Computed values

[rVV10] WMo3SSe7 (space group P3m1), at 4.5 GPa (remark: without LO-TO splitting): highest-frequency Γ mode without LO–TO splitting = 421 cm^-1
[MACE-MPA-0 (machine-learned potential)] Ca2ScO3 (calcium scandium oxide) (space group Immm, No. 71) (remark: without LO-TO splitting): highest-frequency Γ mode without LO–TO splitting = 335 cm^-1
[GGA-PBEsol] Ga5AlP6 (space group P3m1) (remark: without LO-TO splitting): highest-frequency Γ mode without LO–TO splitting = 450 cm^-1
[HISS] α′-Ag3In (space group Pm-3m), +3.38% shear strain between [001] and [110] (remark: without LO-TO splitting): highest-frequency Γ mode without LO–TO splitting = 151 cm^-1
[SevenNet-l3i5 (machine-learned potential)] intermetallic NbPdAl (space group I4mm, No. 107) (remark: without LO-TO splitting): highest-frequency Γ mode without LO–TO splitting = 344 cm^-1
[PET-OMAD-S (machine-learned potential)] InGa2P2Bi (space group Cm, No. 8) (remark: without LO-TO splitting): highest-frequency Γ mode without LO–TO splitting = 350 cm^-1
[GGA-PBEsol] FeAuF6 (space group R-3), -1.6% biaxial strain in the (10-10) plane (remark: without LO-TO splitting): highest-frequency Γ mode without LO–TO splitting = 510 cm^-1
[r2SCAN+D3(BJ)] Bi3AsTe6 (space group R3m) (remark: without LO-TO splitting): highest-frequency Γ mode without LO–TO splitting = 176 cm^-1
[GGA-PBEsol] intermetallic La2InCu (space group Fm-3m, No. 225) (remark: without LO-TO splitting): highest-frequency Γ mode without LO–TO splitting = 123 cm^-1
[r²SCAN] CsRbYInO4 (space group P2/m, No. 10) (remark: without LO-TO splitting): highest-frequency Γ mode without LO–TO splitting = 487 cm^-1
[MACE-MPA-0 (machine-learned potential)] In3NbTe2 (indium niobium telluride) (space group I4/mmm, No. 139) (remark: doubtful: it relaxed to a cell whose proportions differ from the given one's by over 8%; without LO-TO splitting): highest-frequency Γ mode without LO–TO splitting = 220 cm^-1
[r²SCAN] LaAuSe2 (space group C2/m) (remark: without LO-TO splitting): highest-frequency Γ mode without LO–TO splitting = 233 cm^-1
[GGA-PBEsol] 6H-zinc monosulfide (remark: without LO-TO splitting): highest-frequency Γ mode without LO–TO splitting = 338 cm^-1; vs lab value: ZnS (F-43m): highest zone-centre phonon = 278 cm⁻¹ (at 16 K, by Raman scattering)
[HSE] intermetallic Y2AgCu (space group P4/mmm, No. 123) (remark: without LO-TO splitting): highest-frequency Γ mode without LO–TO splitting = 154 cm^-1
[BEEF-vdW] Li2H6PtO6 (space group P-3), -2.25% biaxial strain in the (0001) plane (remark: without LO-TO splitting): highest-frequency Γ mode without LO–TO splitting = 3649 cm^-1
[PET-OMAD-S (machine-learned potential)] intermetallic MgHfIrZn (space group F-43m, No. 216) (remark: without LO-TO splitting): highest-frequency Γ mode without LO–TO splitting = 283 cm^-1
[GGA-PBEsol] Al3PSb2 (space group Imm2), +3% biaxial strain in the (001) plane (remark: without LO-TO splitting): highest-frequency Γ mode without LO–TO splitting = 397 cm^-1
[SevenNet-0 (machine-learned potential)] SrPtH4 (strontium platinum hydride) (space group Immm, No. 71) (remark: without LO-TO splitting): highest-frequency Γ mode without LO–TO splitting = 2137 cm^-1
[PET-MAD-S 1.6 (machine-learned potential)] Rb2Cu2HfS4 (space group C222) (remark: without LO-TO splitting): highest-frequency Γ mode without LO–TO splitting = 388 cm^-1
[r²SCAN] Cs2Rb3H5 (space group C2/m) (remark: without LO-TO splitting): highest-frequency Γ mode without LO–TO splitting = 818 cm^-1
[MACE-MPA-0 (machine-learned potential)] intermetallic Ru3Ni2Al5 (space group P4/mmm, No. 123) (remark: without LO-TO splitting): highest-frequency Γ mode without LO–TO splitting = 339 cm^-1
[PET-OMAD-S (machine-learned potential)] Sn4SiGe3 (space group P3m1, No. 156) (remark: without LO-TO splitting): highest-frequency Γ mode without LO–TO splitting = 344 cm^-1
[HSE] Ag2MnPbS4 (silver manganese lead sulfide) (space group I-42m, No. 121) (remark: doubtful: it relaxed to a cell whose proportions differ from the given one's by over 8%; without LO-TO splitting): highest-frequency Γ mode without LO–TO splitting = 299 cm^-1
[optB88-vdW] VIr3 (space group Pm-3m), +1.5% uniaxial strain along [001] (remark: without LO-TO splitting): highest-frequency Γ mode without LO–TO splitting = 176 cm^-1
[GGA-PBEsol] In2Al2N3P (space group Pmm2, No. 25) (remark: without LO-TO splitting): highest-frequency Γ mode without LO–TO splitting = 609 cm^-1
[GGA-PBEsol] CuAl2Se4 (copper aluminum selenide) (space group P-42m, No. 111) (remark: without LO-TO splitting): highest-frequency Γ mode without LO–TO splitting = 395 cm^-1
[GGA-PBEsol] LiO (dilithium peroxide) (space group C2/m, No. 12), uniaxial strain ε = -2.4% along [010] (remark: without LO-TO splitting): highest-frequency Γ mode without LO–TO splitting = 884 cm^-1; vs lab value: unstrained LiO (P63/mmc): highest zone-centre phonon = 790 cm⁻¹ (powder, Raman)
[r2SCAN+rVV10] SnTe2 (tin ditelluride) (space group P63/mmc, No. 194) (remark: without LO-TO splitting): highest-frequency Γ mode without LO–TO splitting = 138 cm^-1
[PET-OMAD-S (machine-learned potential)] intermetallic Ta2NbRu (space group P4/mmm, No. 123), biaxially strained by -2.25% in the (100) plane (remark: without LO-TO splitting): highest-frequency Γ mode without LO–TO splitting = 256 cm^-1
[r²SCAN] K3VO4 (space group I-42m), +2% biaxial strain in the (001) plane, other dimensions held (remark: without LO-TO splitting): highest-frequency Γ mode without LO–TO splitting = 819 cm^-1
[GGA-PBEsol] Mn (elemental manganese) (space group R-3m, No. 166), external pressure of 5 GPa (remark: without LO-TO splitting): highest-frequency Γ mode without LO–TO splitting = 305 cm^-1
[GGA-PBEsol] rock-salt radium sulphide (remark: without LO-TO splitting): highest-frequency Γ mode without LO–TO splitting = 132 cm^-1